1. rock-salt titanium monocarbide: DFT-PBEsol density ρ 5.009 g/cm³, average nearest-neighbor distance 2.149 Å, unit cell dimension a 4.298 Å, average nearest-neighbor distance at the 2-coordinate C site 2.149 Å [measured: density = 4.9 g/cm³ (fibre), a = 4.328 Å (B1 (NaCl), MC_x)]
2. WSnO5 (Pmc2_1, #26): DFT (r2SCAN) cell volume per atom 15.8 A^3/atom
3. Pb3AgLa5 (P6_3/mcm, #193), +2.4% biaxial strain in the (10-10) plane, other dimensions held: DFT (r2SCAN) E_strain 11.63 meV/atom, average in-plane normal stress (+ tensile, − compressive) 2.318 GPa
4. BiScO2S (I4mm, #107): DFT-PBEsol cell volume per atom 15.5 A^3/atom
5. MgSrLi2AsPO8 (P3, #143), on the lattice of Li2BaMgAsPO8: DFT-PBEsol theoretical VBM–CBM gap 4.17 eV
6. In2Cu (I4/mmm, #139): DFT-PBEsol cell volume per atom 19.6 A^3/atom
7. niobium(IV) oxide (Fm-3m, #225), at 6 GPa: DFT-PBEsol cell volume per atom 9.9 A^3/atom [measured: NbO2 (I41/a) at ambient pressure: volume = 11.59 Å³/atom (diffraction)]
8. ScP2S4I (P4/mmm), at 6 GPa: DFT (r2SCAN) cell volume per atom 22.3 A^3/atom